Calculated properties

r2SCAN predicts that BaCaMgTe$_3$ (Cmcm, no. 63) (-1.5% biaxial strain in the (100) plane) has a unit-cell edge length a of 4.666 Å, a unit-cell parameter b of 15.10 Å, a c-axis lattice parameter of 11.67 Å, a D$_{calc}$ of 4.723 g cm⁻³, an average nearest-neighbor distance of 2.958 Å and a shortest Ba–neighbor distance in the first coordination shell of 3.535 Å.
r2SCAN predicts that Ga$_2$AsSb (P$\bar{4}$m2, no. 115) (+1.5% biaxial strain in the (001) plane) has an average volume per atom of 26.1 A^3/atom.
HSE06 gives CdGe$_2$Sn$_3$Se$_6$ (C2/m, no. 12) (remark: doubtful: it includes the strain energy of another functional's geometry) a ΔE$_f$ of -0.31 eV/atom.
SCAN predicts that Zr$_2$InAl (I$\bar{4}$m2, no. 119) has an average volume per atom of 20.9 A^3/atom.
TASK gives HgBiAs (R3m, no. 160) (on the lattice of HgSbAs) a calculated E$_g$ of 0.00 eV.
r2SCAN predicts that copper germanium telluride (Imm2, no. 44) (-2.25% uniaxial strain along [001], other dimensions held) has a lowest ω$_{opt}$(Γ) (< 0 if imaginary) of 47.01 cm-1.
r2SCAN predicts that Pb$_3$Sn$_2$Se$_2$Te$_3$ (R3m, no. 160) has a ΔE$_f$ of -0.47 eV/atom.
r2SCAN predicts that K$_2$YBiSe$_2$S$_2$ (P2/m, no. 10) has a ΔE$_f$ of -1.53 eV/atom.
PBEsol predicts that SnGe$_3$O$_8$ (Immm, no. 71) (remark: doubtful) has an average high-frequency dielectric constant of 4.607 and a static refractive index n(0) averaged over directions of 2.146.
r2SCAN predicts that ZrIr2Co (C2/m) has an average volume per atom of 14.6 A^3/atom.
As measured, CaO (Fm-3m) at ambient pressure has a volume of 13.94 Å³/atom (298 K, diffraction). HSE06 predicts that quicklime (at 12 GPa) has an average volume per atom of 12.7 A^3/atom.
LDA predicts that δ1-molybdenum mononitride (+2.25% shear strain between [1-100] and [11-20]) has a lowest ω$_{opt}$(Γ) (< 0 if imaginary) of 513.3 cm-1.
HSE06 predicts that NiCu3 (Pm-3m) has an average volume per atom of 11.5 A^3/atom.
PBEsol gives Ti$_2$PtIn (P4/mmm, no. 123) a second-order elastic constant C$_{13}$ of 133.3 GPa, a second-order elastic constant C$_{33}$ of 212.4 GPa, a second-order elastic constant C$_{44}$ of 88.64 GPa, a Poisson's ratio (Hill) of 0.353, a longitudinal sound velocity v$_l$ (polycrystalline) of 4.687 km/s and a transverse sound velocity v$_t$ of the polycrystalline aggregate of 2.236 km/s.
PBEsol predicts that Nb$_2$Cu (I4/mcm, no. 140) has a bulk resistivity at room temperature of 61.4 μΩ cm.
HSE06 predicts that BaCu2GeS3Se (P1) (+2% biaxial strain in the (100) plane, other dimensions held) has a calculated min. direct gap of 2.026 eV.